Simulation summary

Crystal	Symmetry	Case	measured	Functional	Remark	Result
Hf2MgO5	#63	(0 0 1) slab, 10.4 Å film	-	PBEsol	-	calculated E_g 3.64 eV
vacancy-ordered double perovskite Cl6Rb2Sn	#225	neutral Cl-on-Sn antisite defect, 36-atom cell	undoped Cl6Rb2Sn (Fm-3m): optical gap 4.42 eV (powder, diffuse reflectance)	PBE+D3(BJ)	doubtful	calculated widest gap in the density of states around E_F 0.774 eV
LiSrAl3P4	P-43m	-	-	PBE	-	conduction-band effective mass 0.20 m₀
HfS2Te	#11	sheet, 1 layer	-	PBE+D3(BJ)	-	electron work function 4.58 eV
Fe6Sn2GeSi3	P-6m2	-	-	PBEsol	-	electronic density of states near the Fermi level (within about 0.4 eV) 0.911 states/eV per atom; electron spin polarization in an energy window around E_F -61.79 %; max. atomic spin moment m_s 1.091 Bohr magnetons
Au9Cd3PbSn2	#146	-	-	MACE-MPA-0 (machine-learned potential)	-	elastic-constant Debye temperature T_D 106.0 K
MoSSe	#8	sheet, 2 layers	-	r²SCAN+D3(BJ)	-	mean distance to the closest neighbouring atom 2.440 Å; z_max − z_min of the atomic positions 9.744 Å; mean interlayer d-spacing 6.393 Å
BiGeSbTe4	#160	neutral Te-on-Bi antisite defect, 28-atom cell	-	rev-vdW-DF2	-	mean outward relaxation of the nearest neighbours around the defect -0.002 Å; largest host-atom relaxation distance 0.144 Å
IrAsI	-	sheet	-	LDA	doubtful	electronic density of states near the Fermi level (within about 0.4 eV) 0.654 states/eV per atom
GePd2Si	#26	(0 1 0) slab, 12.3 Å film	-	PBEsol	-	electron work function 4.40 eV
CuNi2Sn	#40	(1 0 0) slab, 4.3 Å film	-	RPBE	doubtful	electronic density of states near the Fermi level (within about 0.2 eV) 0.675 states/eV per atom
BeZn4Se5	I-4m2	-	-	PBE	-	min. optical phonon freq. at Γ (imag. as negative) 54.85 cm^-1
Fe5Ni	#65	(0 1 0) slab, 7.8 Å film	-	AM05	-	magnetization M 2.18 μB/atom
Co2Al5	C2/m	-	Co2Al5 (P63/mmc): formation enthalpy -70 kcal/mol (298 K)	PET-OMat-S (machine-learned potential)	-	formation energy per atom -0.34 eV/atom
KLaTi2O6	Cm	-	-	PBE	-	a 5.605 Å; b 5.584 Å; unit-cell parameter c 7.856 Å
AuCu3-type YIn3	Pm-3m	(111) surface, 10.7 Å film	-	r²SCAN	doubtful: it includes the strain energy of another functional's geometry	specific surface energy 0.76 J/m^2
In2AlN3	Cmc21	(100) surface, 10.2 Å film	-	PBEsol	-	electron affinity 4.40 eV
Ge2NiPd	#25	(1 1 0) slab, 7.3 Å film	-	PET-OMat-S (machine-learned potential)	-	specific surface energy 0.60 J/m^2
BaTe3	P-421m	-	-	PBE	-	formation energy per atom -0.89 eV/atom
GeSn	#51	(0 0 1) slab, 12.5 Å film, hydrogen-capped	-	PBE	-	calculated E_g 0.00 eV
Al4PSb3	#215	-	-	HSE06	-	calculated E_g 1.57 eV
PdPtSi	#119	-	-	PET-OMAD-S (machine-learned potential)	doubtful	Voigt–Reuss–Hill shear modulus 40.28 GPa; Young's modulus E in the Hill approximation 113.1 GPa; C11 255.1 GPa; C12 159.6 GPa; C13 173.6 GPa; C33 245.3 GPa
Ge5Si3	#156	P-for-Ge substitution (site 3 of 5), 20% P	-	PBE	doubtful	net magnetic moment of the simulation cell (spin only) 0.200 Bohr magnetons; max. atomic spin moment m_s 0.041 Bohr magnetons
ZrO2	P42/nmc	P substituting for O, 1 in 16	-	PBEsol	-	net magnetic moment of the simulation cell (spin only) 1 Bohr magnetons; max. atomic spin moment m_s 0.255 Bohr magnetons
Al2Ga3As3Sb2	R3m	-	-	MACE-MPA-0 (machine-learned potential)	-	Voigt–Reuss–Hill shear modulus 27.29 GPa; Young's modulus E in the Hill approximation 70.45 GPa; C11 98.20 GPa; C12 36.34 GPa; C13 30.83 GPa; C33 112.8 GPa
P2Zr	#62	Hf-for-Zr substitution, 1 in 8	-	PBE	-	electronic density of states near the Fermi level (within about 0.4 eV) 0.168 states/eV per atom
C2Si3	#160	-	-	PBEsol	-	electronic density of states near the Fermi level (within about 0.4 eV) 0.145 states/eV per atom
alpha-I3InO9	-	-	-	PBE	doubtful	formation energy per atom -0.61 eV/atom
CdMg4Te5	Cm	-	-	HSE06@PBE	-	calculated E_g 2.47 eV
SrAg2Au3	Cmmm	-	-	PBE	-	volume 22.0 Å^3/atom
AgCu2S2TaTe2	#3	-	-	PBE	-	direction-averaged hole mass m_h (harmonic mean) 0.575 m₀; mixing enthalpy with respect to Cmm2 Cu3TaS2Te2 and Cmm2 Ag3TaS2Te2 -8.665 meV per atom
Pb3Si3N8	P-6	-	-	PBEsol	doubtful: it includes the strain energy of another functional's geometry	formation energy per atom -0.05 eV/atom